Calculated properties

LDA predicts that antiperovskite Ca3PbO (Pm-3m) has an average volume per atom of 21.2 Å3/atom. Measurements on it find a volume of 22.77 Å³/atom (diffraction).
PBEsol gives trigonal Se (P3121) (remark: doubtful: it relaxed to a cell whose proportions differ from the given one's by over 8%) an average volume per atom of 24.0 Å3/atom. Experimentally, it has a volume of 26.10 Å³/atom (diffraction).
PBEsol predicts that hexagonal TiSiC₂ (P6₃mc) (remark: without LO-TO splitting) has a top zone-centre optical mode of 797 1/cm.
PBEsol gives Ta2Mo3Co3 (Amm2) an average volume per atom of 14.1 Å3/atom.
PBEsol gives a 2D sheet of Nb₃S₄Se₂ a mean density of states in a window of roughly ±0.2 eV centred on EF of 0.764 states/eV per atom.
PBEsol predicts that ε-FeSi (P213) (-0.8% uniaxial strain along [111]) has a length of lattice vector a of 4.400 Å, a volumetric mass density of 6.547 g cm⁻³, a nearest-neighbor distance averaged over all atoms of 2.258 Å, a shortest Fe nearest-neighbour distance of 2.247 Å, a distance from Fe to its farthest first-shell neighbor of 2.709 Å and a mean ε_trans of 0.180 %. In the lab, unstrained FeSi (B20 cubic chiral, P213) shows a = 4.486 Å (single crystal, 300 K, single-crystal X-ray diffraction). In the lab, unstrained FeSi (P213) shows a density of 6.1 g/cm³ (300 K).
PBE+D3(BJ) gives MgHgCl4 (P-4m2) (at 1 GPa) an average volume per atom of 24.0 Å3/atom.
MACE-MPA-0 (machine-learned potential) gives orthorhombic Zr₃GeO₈ (Pmm2) a lowest optical phonon frequency at Γ (imaginary shown as negative) of 80.92 1/cm.